Simulation summary

Within MS-B86bl, trigonal TiMnTe₄ (P-3m1) is found to have a net magnetization of 0.51 μ_B/atom.

NbMo (Imma) was studied in r²SCAN, where its D(E) averaged from about 0.2 eV below to about 0.2 eV above EF equals 0.568 states/eV per atom, its mean magnitude of the group velocity on the Fermi surface equals 6.797 10⁵ m/s, its Hill shear modulus equals 80.67 GPa, its Young's modulus E in the Hill approximation equals 216.0 GPa, its ΔE relative to the CsCl-type structure equals 6.57 meV atom⁻¹ and its Poisson's ratio νH in the Hill approximation equals 0.339.

orthorhombic PrNi₂SiGe (Cmcm) was studied in PET-OMat-S (machine-learned potential) (remark: not the ground state), where its E_form equals -0.74 eV atom⁻¹.

cubic Cu₃InC (Pm-3m) was studied in PBEsol, where its cell volume per atom equals 12.6 Å^3/atom.

trigonal GeSi₅C₅Sn (P3m1) (-0.8% (0001) biaxial strain) was studied in PET-MAD-S 1.6 (machine-learned potential) (remark: without LO-TO splitting), where its highest-frequency Γ mode without LO–TO splitting equals 912 cm-1.

trigonal ordered Mg₁.₅Hg₀.₅MnSe₃ (P3m1) was studied in PBEsol (remark: not the ground state), where its bulk modulus equals 51 GPa.

Within HSE06, orthorhombic TaNbCN (Pmn2₁) is found to have a calculated band-gap energy of 0.00 eV.

Within r²SCAN, tetragonal NaLaVO₄ (P4/nmm) (ε_[001] = -2.25%, uniaxial) (remark: not the ground state) is found to have a mean transverse strain ε_trans of 0.829 %.

SrTiSb (I4/mmm) (+1% biaxial strain in the (110) plane) was studied in MACE-MPA-0 (machine-learned potential), where its cell volume per atom equals 28.1 Å^3/atom.

Within HSE06, tetragonal LaFe₂C₂ (I4/mmm) (+1.5% (001) biaxial strain) is found to have a cell volume per atom of 12.4 Å^3/atom.

Within rev-vdW-DF2, CsLiZrBr4Cl2 (C2) (remark: doubtful) is found to have a reciprocal of the direction-averaged inverse hole effective mass of 4.178 mₑ.

trigonal CaLa₂Te₃ (P-3m1) was studied in HSE06, where its cell volume per atom equals 33.3 Å^3/atom.

Within PET-MAD-S 1.6 (machine-learned potential), B2 RuAl (Pm-3m) (-1.5% biaxial strain in the (110) plane) (remark: without LO-TO splitting) is found to have a highest-frequency Γ mode without LO–TO splitting of 353 cm-1.

cubic double perovskite Sr₂AlTaO₆ ((110) plane strained biaxially by +3%, remaining dimensions unchanged) was studied in PBEsol, where its min. optical phonon freq. at Γ (imag. as negative) equals -33.99 cm-1, its average electronic part of the relative permittivity equals 4.384 and its orientationally averaged refractive index in the long-wavelength limit equals 2.094.

In experiments on AlN (P63mc) at ambient pressure, the volume is 10.43 Å³/atom (diffraction). Within AM05, rock salt AlN (pressurized to 20 GPa) is found to have a cell volume per atom of 7.8 Å^3/atom.

trigonal SrCa₂O₃ (P-3m1) (pressurized to 4 GPa) was studied in SOGGA11, where its cell volume per atom equals 15.0 Å^3/atom.

orthorhombic Y₂PtAu (Amm2) was studied in PET-OMAD-S (machine-learned potential), where its E_form equals -1.05 eV atom⁻¹.

Within mBEEF, GeSe (Cmcm) is found to have a D(E) averaged from about 0.2 eV below to about 0.2 eV above EF of 0.052 states/eV per atom.

Within HSE06+D3(BJ), Hf3PtSe8 (P-3m1) (-1.6% biaxial strain in the (0001) plane) (remark: without LO-TO splitting) is found to have a highest-frequency Γ mode without LO–TO splitting of 256 cm-1.

Within PBEsol, tetragonal In₂PBi (I-42d) (in the unit cell of In₂AsBi) is found to have a calculated band-gap energy of 0.00 eV.

beta1-Cu3Al (Fm-3m) was studied in HSE06, where its cell volume per atom equals 12.5 Å^3/atom.

Within PBEsol+D3(BJ), K2NiF4-type Ca₂SiO₄ (ε_[110] = +2.4%, uniaxial) is found to have a calculated direct band gap of 5.027 eV.

hexagonal MoVTe₄ (P-6m2) (ε_[1-100] = -4.5%, uniaxial) was studied in optB88-vdW, where its net magnetization equals 0.16 μ_B/atom.

Within HSE06, Ruddlesden-Popper Ba2SnO4 (I4/mmm) is found to have a calculated direct band gap of 4.792 eV.

Within LDA, Rb2Ga2SiGe (P-6m2) (remark: without LO-TO splitting) is found to have a highest-frequency Γ mode without LO–TO splitting of 367 cm-1.

Within HSEsol+SOC, InAuNiSn (P3m1) (-0.75% biaxial strain in the (11-20) plane) is found to have a D(E) averaged from about 0.2 eV below to about 0.2 eV above EF of 0.372 states/eV per atom, a mean magnitude of the group velocity on the Fermi surface of 10.05 10⁵ m/s and a mean in-plane stress σ∥ (positive = tensile) of -1.225 GPa.

tetragonal Sc₃RhNi₂ (P4/mmm) was studied in PBEsol, where its ρλ figure of merit for c-axis transport equals 8.687 10⁻¹⁶ Ω m².

Within r²SCAN, tetragonal ordered Hg₀.₂Zn₀.₈S (I-4) (+0.8% (001) biaxial strain) is found to have a calculated direct band gap of 1.846 eV.

Within LDA, trigonal CaLuNi₂As₂ (P-3m1) is found to have a D(E) averaged from about 0.2 eV below to about 0.2 eV above EF of 0.469 states/eV per atom.

tetragonal TiZnBi (I4/mmm) was studied in r2SCAN+SOC, where its cell volume per atom equals 20.4 Å^3/atom.

Within rev-vdW-DF2, orthorhombic AuAlS₂ (Ibam) is found to have a min. optical phonon freq. at Γ (imag. as negative) of 51.17 cm-1, an orientation-averaged phonon thermal conductivity at 300 K of 7.406 W m-1 K-1 and an isotropic average of the lattice thermal conductivity tensor at 300 K in the absence of isotopic disorder of 7.461 W m-1 K-1.

Within HISS, Y2Ni2In (Immm) is found to have a D(E) averaged from about 0.2 eV below to about 0.2 eV above EF of 0.455 states/eV per atom.